Cu$_5$O$_2$(AsO$_4$)$_2$ (#2) by DFT (r2SCAN) => largest local spin moment inside an integration sphere 0.65 Bohr magnetons
Gd$_3$BiO$_7$ (#2) by DFT (r2SCAN) => largest local spin moment inside an integration sphere 6.87 Bohr magnetons
Ti$_5$FeNi$_4$ (#123) by DFT (r2SCAN) => largest local spin moment inside an integration sphere 1.12 Bohr magnetons
FeInTeO$_6$ (#102) by r2SCAN+U => largest local spin moment inside an integration sphere 4.05 Bohr magnetons, stabilization energy of the best altermagnetic state over the best competing magnetic state -9.5 meV per magnetic atom
Ni$_3$TeO$_6$ (#146) by r2SCAN+U => largest local spin moment inside an integration sphere 1.70 Bohr magnetons [measured: ordered moment = 1.93 μB (for Ni, 1.5 K, neutron powder diffraction)]
AgCrO$_2$ (#13) by r2SCAN+U => largest local spin moment inside an integration sphere 2.44 Bohr magnetons
ZrTi$_4$Co (#12) by DFT (r2SCAN) => largest local spin moment inside an integration sphere 1.35 Bohr magnetons
Cr$_2$NiIr (#25) by DFT (r2SCAN) => largest local spin moment inside an integration sphere 2.68 Bohr magnetons
FrMnVF6 (Imma) by r2SCAN+U => largest local spin moment inside an integration sphere 4.21 Bohr magnetons, average spin splitting in the highest 1 eV of occupied states 0.056 eV, avg. spin splitting (CBM to CBM + 1 eV) 0.011 eV, stabilization energy of the best altermagnetic state over the best competing magnetic state -0.1 meV per magnetic atom
LaTiSi (P4/nmm) by DFT (r2SCAN) => largest local spin moment inside an integration sphere 0.82 Bohr magnetons
CoGa (#4) by DFT (r2SCAN) => largest local spin moment inside an integration sphere 1.29 Bohr magnetons, stabilization energy of the best altermagnetic state over the best competing magnetic state -43 meV per magnetic atom
MnPd$_8$Bi$_2$ (#71) by DFT (r2SCAN) => largest local spin moment inside an integration sphere 4.26 Bohr magnetons
NiMn$_5$O$_4$(BO$_3$)$_2$ (#26) by r2SCAN+U => largest local spin moment inside an integration sphere 4.18 Bohr magnetons, average spin splitting in the highest 1 eV of occupied states 0.002 eV, avg. spin splitting (CBM to CBM + 1 eV) 0.00 eV
CrSe3 (P21/m) by r2SCAN+rVV10 => largest local spin moment inside an integration sphere 2.52 Bohr magnetons
FeCuAl$_2$ (#123) by DFT (r2SCAN) => largest local spin moment inside an integration sphere 1.30 Bohr magnetons
SrFeGaP (#129) by DFT (r2SCAN) => largest local spin moment inside an integration sphere 2.46 Bohr magnetons